Simulation summary

Experiment gives Br (Cmce) a highest zone-centre phonon of 302 cm⁻¹ (Raman spectroscopy).
Task: estimate the PET-MAD-S 1.6+D3(BJ) (machine-learned potential) result for rhombohedral Br in R-3m, no. 166 (remark: without LO-TO splitting).
Answer: highest phonon wavenumber at q = 0 (without LO–TO splitting) 287 cm⁻¹

Task: estimate the TPSS result for hexagonal titanium iridium arsenide TiIrAs in P-62m, no. 189.
Answer: electronic density of states near the Fermi level (within about 0.2 eV) 0.810 states/eV per atom

Q: What does PET-OMAD-S (machine-learned potential) give for Au3Hg2 in I4/mmm?
A: The C11 is 121.2 GPa, the C12 is 121.8 GPa, the C13 is 113.3 GPa, the C33 is 123.4 GPa and the C44 is 11.21 GPa.

Task: estimate the r²SCAN result for K2Li2ZrSe4 in C222.
Answer: volumetric mass density 3.200 g cm⁻³, ⟨dNN⟩ 2.778 Å, a-axis lattice constant 6.191 Å, unit cell dimension b 13.56 Å, c-axis length 6.168 Å and mean bond length at the K site for 16-fold coordination 3.884 Å

Task: estimate the WC result for tetragonal WPt2Cu intermetallic in P4/mmm, no. 123 (+1.5% (100) biaxial strain, out-of-plane dimension fixed).
Answer: electronic density of states near the Fermi level (within about 0.2 eV) 0.478 states/eV per atom and mean Fermi speed 5.363 10⁵ m/s

Q: What does r²SCAN give for orthorhombic Cd3STe2 in Imm2, no. 44 (-3% (001) biaxial strain, out-of-plane dimension fixed)?
A: The E(ε) − E(0) is 18.73 meV atom⁻¹ and the mean in-plane stress (negative in compression) is -3.378 GPa.

When unstrained ZnGeAs2 (chalcopyrite, I-42d) is measured, the band gap is 1.15 eV (300 K).
Q: What does mTASK give for chalcopyrite ZnGeAs2 (+3.6% (110) biaxial strain, out-of-plane dimension fixed)?
A: The calculated smallest valence-to-conduction band gap at the same k-point is 0.549 eV.

Q: What does MACE-MPA-0 (machine-learned potential) give for tetragonal Zr2Sn intermetallic in I4/mmm, no. 139?
A: The mean atomic volume is 22.4 Å³/atom.